VTi₃CN₃ [Amm2] / GGA-PBEsol (remark: doubtful: it includes the strain energy of another functional's geometry) / formation energy per atom -1.51 eV atom⁻¹
yttrium orthotantalate [P2₁] / LDA (remark: doubtful: it includes the strain energy of another functional's geometry) / formation energy per atom -3.63 eV atom⁻¹ [observed: YTaO4 (M' monoclinic, P2/c): formation enthalpy -2067 kJ/mol (powder, 298 K, oxide melt solution calorimetry with literature oxide enthalpies)]